First-principles data

Within SevenNet-0 (machine-learned potential), a neutral O vacancy (next to 2 Mg and 2 Zn) in MgZn2O3 (space group I-4m2) (30-atom cell, from the pure elements) is found to have a defect formation energy of 5.44 eV.
As measured, bulk CdZnSe2 (alloy, F-43m) has a band gap of 2.1 eV (experimental value quoted from Adachi's 2009 compilation). The (11-20) surface of CdZnSe2 (space group R3m) (6.2 Å film) was studied in PBEsol, where its calculated smallest direct gap equals 1.642 eV.
β-ZrSi (space group Cmcm) was studied in LDA (remark: doubtful), where its mean Fermi velocity equals 4.912 10⁵ m/s.
Within LAK, the neutral Al self-interstitial in Al₃InC₃ (space group P-6m2) (28-atom cell) is found to have a density of states within about 0.4 eV of the Fermi level of 0.111 states/eV per atom.
A 2D sheet of SnZrS₂Se₂ (space group Pm) (2 layers) was studied in LDA, where its density of states within about 0.2 eV of the Fermi level equals 0.192 states/eV per atom.
ZrSnSr₂O₆ (space group I4/m) was studied in PBE (remark: doubtful: it includes the strain energy of another functional's geometry), where its energy of formation equals -2.79 eV/atom.
In experiments on HoN (Fm-3m), the saturation moment per atom is 4.6 μB (0 K). Within AM05+U, HoN (holmium mononitride) (space group Fm-3m) (remark: not the ground state) is found to have a net moment of 2.00 μB/atom.
A N dopant on an O site in Be₂KBO₃F₂ (space group R32) (1 in 12) was studied in r²SCAN, where its lattice constant a equals 4.438 Å, its lattice constant c equals 18.61 Å, its mean distance from the doped site to its nearest neighbour equals 1.436 Å and its change in volume per atom equals 0.755 %.
When Si0.5Ge0.5 (alloy, amorphous) is measured, the optical gap is 1.45 eV (film, hydrogenated a-Si,Ge:H, about 50 at.% Ge, glow discharge, Tauc plot). Within HSE06@PBE, a neutral Ge-on-Si antisite in zinc-blende SiGe (space group F-43m) (32-atom cell) is found to have a calculated widest gap near the Fermi level of 1.096 eV and a calculated gap between filled and empty levels of 1.096 eV.
A neutral vacancy on the Co sublattice in Al₄NiPt₂Co (space group Amm2) (under +1.5% of biaxial strain in the (001) plane (on the ordered crystal's own axes), 32-atom cell) was studied in r²SCAN, where its density of states within about 0.4 eV of the Fermi level equals 0.343 states/eV per atom, its spin polarisation near the Fermi level equals -9.88 %, its net spin moment of the cell equals 4.168 μB and its largest spin moment on one atom equals 1.387 μB.
ScYN₂ (110) (space group P4/mmm) (9.5 Å film) was studied in PBE, where its ionization energy equals 3.15 eV.
As measured, the (110) surface of Fe (Im-3m) has a work function of 5 eV (single crystal, (110) face, clean surface). Within PBEsol, alpha-iron (110) (11.8 Å film) is found to have a work function of 4.94 eV.
A N dopant on a C site (site 1 of 2) in 4H-silicon carbide (1 in 16) was studied in PBE, where its lattice constant a equals 3.098 Å, its lattice constant c equals 10.11 Å, its mean distance from the doped site to its 4 nearest neighbours equals 1.934 Å and its change in volume per atom equals -0.494 %.
Cd₂SO (space group P4/mmm) was studied in RPBE, where its volume equals 18.1 Å³/atom.
A 2D sheet of BiSbSeTe₂ (space group C2/m) (1 layer) was studied in PET-OMAD-S+D3(BJ) (machine-learned potential), where its energy of formation equals -0.11 eV/atom.
The (010) surface of Y2ScNbO7 (space group Cm) (14.4 Å film) was studied in PBE, where its electron affinity equals 1.79 eV.